Calculated properties

Hf3Rh2Pt (P4/mmm) by PBEsol (remark: doubtful) => N(E) within ~0.2 eV of EF 0.913 states/eV per atom
ordered InP0.875As0.125 (P3m1) by r2SCAN => lowest optical-branch frequency at the BZ center (negative for an imaginary mode) 26.53 cm^-1, κl,avg (300 K) 37.98 W m-1 K-1, 300 K lattice thermal conductivity (LTC) transverse to the c axis 41.32 W m-1 K-1, lattice thermal conductivity parallel to c (300 K) 31.32 W m-1 K-1, Tr(κL)/3 at room temperature with zero isotopic mass variance 38.15 W m-1 K-1
Bi2CeLi3 (P-3m1) by PBEsol => mean atomic volume 23.0 Å^3/atom; vs experiment: volume 23.63 Å³/atom (200 K, diffraction)
MgNi2In (P63/mmc) by PBEsol (remark: doubtful) => N(E) within ~0.2 eV of EF 0.608 states/eV per atom
Sn2ZrSSe5 (P3m1) by rVV10 => Voigt–Reuss–Hill shear modulus 18.97 GPa, VRH Young's modulus 48.22 GPa, second-order elastic constant C11 100.5 GPa, second-order elastic constant C12 27.62 GPa, second-order elastic constant C13 16.29 GPa
In2AuIrMg4 (P-6m2) by MACE-MPA-0 (machine-learned potential) => mean atomic volume 20.5 Å^3/atom
NiAuSn2 (P-3m1) by r2SCAN => calculated density 10.48 g cm⁻³, average nearest-neighbor distance ⟨dNN⟩ 2.635 Å, average distance d_avg from Au to the 8 nearest atoms 2.787 Å, average distance d_avg from Ni to the 8 nearest atoms 2.635 Å
SnCa2Te3 (Immm) by HSE06 => computed lowest direct bandgap 1.606 eV
magnesium cyanamide (MgCN2) (R-3m) by RPA@r2SCAN => formation energy per atom -0.67 eV per atom; vs experiment: formation enthalpy -60.3 kcal/mol (298 K)
nickel germanate (Ni2GeO4) (Fd-3m) by HSE12s (remark: without LO-TO splitting) => highest-frequency Γ mode without LO–TO splitting 804 cm^-1
Ga3Zn3Ti (R-3m) by HSE06 (remark: doubtful: it includes the strain energy of another functional's geometry) => formation energy per atom -0.22 eV per atom
barium (Ba) (Cmcm) by PBEsol => lowest optical-branch frequency at the BZ center (negative for an imaginary mode) 24.66 cm^-1
ZnNiMg2 (Fm-3m) by r2SCAN => mean atomic volume 15.3 Å^3/atom
ZnCd2SeTe2 (I-4m2) by PBEsol => Debye characteristic temperature from elastic data 186.5 K
α-titanium (P6_3/mmc) by EAM (force field) (remark: without LO-TO splitting) => highest-frequency Γ mode without LO–TO splitting 317 cm^-1
B5N4P (I-4m2) by SOGGA => mean atomic volume 6.8 Å^3/atom
ZnBeSe2 (P3m1), -4.5% strain applied along the [0001] axis by HSE06 => computed bandgap energy 3.61 eV
MgLa2FeSe6 (R-3) by r2SCAN => magnetic moment 0.41 Bohr magnetons per atom
NiCoGe4 (R-3m), at p = 7.5 GPa by LDA => N(E) within ~0.2 eV of EF 0.273 states/eV per atom
Cu2BaO2 (I4_1/amd) by HLE17 => computed lowest direct bandgap 2.457 eV
LiNbO3-type zinc metastannate (R3c), (11-20) biaxial strain, ε = +3% by r2SCAN+D3(BJ)-ATM => mean atomic volume 11.6 Å^3/atom
wurtzite ZnO (P63mc), +2% uniaxial strain along [11-20], other dimensions held by WC => computed bandgap energy 0.63 eV; vs experiment: unstrained ZnO (P63mc): band gap 3.37 eV (powder, 10 K, photoluminescence)
AlZn4 (Cmmm) by HSE06 => N(E) within ~0.2 eV of EF 0.240 states/eV per atom
Sr2BiSbO6 (R-3), at 4 GPa by PBEsol => εs 28.1
wurtzite GaP (P63mc), +1.2% biaxial strain in the (10-10) plane by TASK => computed bandgap energy 2.12 eV; vs experiment: GaP (P63mc): band gap 2.19 eV (nanostructure, film, 10 K, photoluminescence excitation)
InY3O (Pm-3m) by PBEsol => N(E) within ~0.4 eV of EF 0.606 states/eV per atom
copper (Cu) (Fm-3m) by EAM (force field) => mean atomic volume 11.8 Å^3/atom; vs experiment: volume 11.58 Å³/atom (diffraction)
V2Ru3Zn (P4/mmm), -2.4% uniaxial strain along [001] by PET-OMAD-S (machine-learned potential) (remark: without LO-TO splitting) => highest-frequency Γ mode without LO–TO splitting 323 cm^-1
SnGeSi2O8 (P2/m) by PBEsol (remark: without LO-TO splitting) => highest-frequency Γ mode without LO–TO splitting 893 cm^-1
AlInLi2S2Se2 (C2) by HSE06 => formation energy per atom -1.19 eV per atom
Ga3InY4Se2 (Pm) by LDA => N(E) within ~0.4 eV of EF 0.249 states/eV per atom
Mg4RbPAs2 (P4/mmm) by PET-MAD-S 1.6+D3(BJ) (machine-learned potential) => second-order elastic constant C44 10.53 GPa, Poisson's ratio from the Hill-averaged bulk and shear moduli 0.226, longitudinal wave speed cL in a polycrystal 4.443 km/s, transverse elastic wave velocity in the polycrystal 2.643 km/s, Debye characteristic temperature from elastic data 299.2 K